First-principles data

* hexagonal Cr2 O9 S3 (space group P63/m): PBE+U maximum site-projected spin moment 2.960 μ_B
* orthorhombic Fe1 Ge1 Si1 (space group Fmmm), -1.5% biaxial strain in the (001) plane: DFT-PBEsol distance from Ge to its farthest first-shell neighbor 3.068 Å, strain perpendicular to the (001) plane 0.839 %
* tetragonal O5 V2 (space group I4/mmm): DFT-r2SCAN a-axis length 4.944 Å, unit-cell parameter c 8.728 Å, mass density 2.831 g cm⁻³, average nearest-neighbor distance ⟨d_NN⟩ 1.778 Å [observed: O5 V2 (shcherbinaite, Pmmn): density = 3.36 g/cm³ (synthetic)]
* tetragonal O3 Y2 (space group P-421c): TPSS electron band mass 0.51 m0
* trigonal C3 Ta1 Ti1 W1 (space group P3m1), -1.5% biaxial strain in the (0001) plane: PET-MAD-S 1.6 (machine-learned potential) energy relative to the unstrained structure 6.280 meV per atom, average in-plane stress (tensile positive) -6.490 GPa
* monoclinic Ge1 Pd1 Pt1 Si1 (space group P21/m): DFT-r2SCAN shortest Si–neighbor distance in the first coordination shell 2.408 Å, distance from Si to its farthest first-shell neighbor 2.588 Å
* Sn2ZrPtS4Se4, sheet, +3% uniaxial strain in its plane, at right angles to a shortest lattice vector: DFT-r2SCAN theoretical minimum direct band gap 0.850 eV
* I1 In1 Te1, two-dimensional structure, +0.75% uniaxial strain along a shortest lattice vector: DFT-PBE CBM depth below vacuum 4.24 eV
* orthorhombic Hf1 Mo2 Nb1 W2 (space group Imm2): DFT (LDA) average DOS within approximately ±0.2 eV of the Fermi level 0.582 states/eV per atom
* orthorhombic Ag2 W3 (space group Fmmm): DFT-PBEsol mean atomic volume 16.1 A^3/atom
* rhombohedral As1 Ga2 In3 P4 (space group R3m), -0.75% uniaxial strain along [0001]: DFT-PBE electron band mass 0.04 m0
* monoclinic K2SnBr6, -1% biaxial strain in the (001) plane: DFT-PBEsol electron band mass 0.54 m0
* cubic SrSnO3 (space group Pm-3m): rev-vdW-DF2 mean atomic volume 14.0 A^3/atom [observed: SrSnO3 (Pnma): volume = 13.07 Å³/atom (diffraction)]
* MgCdSn2O6 (space group R3), +3% biaxial strain in the (0001) plane: PBE+D3 theoretical minimum direct band gap 1.308 eV
* cubic Fe1 Ni1 (space group Pm-3m): DFT-r2SCAN average DOS within approximately ±0.2 eV of the Fermi level 1.322 states/eV per atom, avg. Fermi velocity v_F 3.123 10⁵ m/s, spin polarization ratio near the Fermi energy -78.93 %, maximum site-projected spin moment 3.103 μ_B [observed: Fe0.5Ni0.5 (alloy, Fm-3m): ordered moment = 2.54 μB (single crystal, for Fe, 300 K, disordered, neutron scattering)]
* CuVSSe (space group Pmm2), -0.5% biaxial strain in the (001) plane: AM05 magnetic moment 0.50 μ_B/atom